Simulation summary

Calculations on a (001)-oriented Ni$_{3}$Al$_{4}$ surface (C2/m) (4.5 Å slab) with vdW-DF-cx yield a density of states within about 0.2 eV of the Fermi energy of 0.570 states/eV per atom. Experimentally, Li2O (Fm-3m) has a formation enthalpy of -596 kJ/mol, or -2.06 eV/atom (298 K). Calculations on alpha-Li$_{2}$O with SevenNet-0 (machine-learned potential) yield a heat of formation of -1.83 eV atom⁻¹. Calculations on a (001)-oriented CrB-type CaSi surface (7.8 Å slab) with PW91 (remark: doubtful: it includes the strain energy of another functional's geometry) yield a specific surface energy of 0.81 J m-2. With PBE, we obtain for a neutral Si vacancy (next to 2 Si, 3 Ti and 4 Zr) in ZrTiSi2 (Pmn21) (32-atom cell) a density of states within about 0.4 eV of the Fermi energy of 0.520 states/eV per atom. With PBEsol, we obtain for GaSnTe$_{2}$ (P4/mmm) a density of states within about 0.4 eV of the Fermi energy of 0.473 states/eV per atom. Experimentally, VN (Fm-3m) has a work function of 3.56 eV. With PBEsol, we obtain for a (11-20)-oriented VN surface (P6$_{3}$mc) (8.9 Å slab) a work function of 3.98 eV. In the lab, Cd0.5Zn0.5S0.5Se0.5 (wurtzite, P63mc) shows a band gap of 2.45 eV (film, 300 K, optical transmission). With PBE+D3(BJ), we obtain for CdZnSSe (R3m) a calculated band-gap energy of 0.69 eV. With PBE, we obtain for the (111) surface of fluorite-type PtAl2 (Fm-3m) (13.6 Å film) a density of states within about 0.2 eV of the Fermi energy of 0.456 states/eV per atom. With r2SCAN+rVV10, we obtain for a (110)-oriented L21 NbRu$_{2}$Al surface (8.7 Å slab) (remark: doubtful: it includes the strain energy of another functional's geometry) a specific surface energy of 3.08 J m-2. Calculations on Cd$_{4}$S$_{3}$Se (P3m1) with r2SCAN yield a calculated largest energy gap near the Fermi level of 1.270 eV and a calculated HOMO-LUMO gap of 1.270 eV. With MACE-MPA-0 (machine-learned potential), we obtain for LuScTaNbO$_{8}$ (P2) a transverse elastic wave velocity in the polycrystal of 2.952 km s⁻¹ and an elastic Debye temperature θ$_{D}$ of 425.8 K. Calculations on Ba$_{2}$SrCaNb$_{4}$O$_{12}$ (I4/mmm) with r2SCAN yield a crystallographic density D$_{x}$ of 6.000 g/cm³, an average nearest-neighbour interatomic distance of 2.185 Å, a lattice parameter a of 5.737 Å, a lattice parameter c of 16.24 Å, an average distance from Sr to its 12 nearest neighbors of 2.840 Å and an average distance from Ca to its 12 nearest neighbors of 2.831 Å.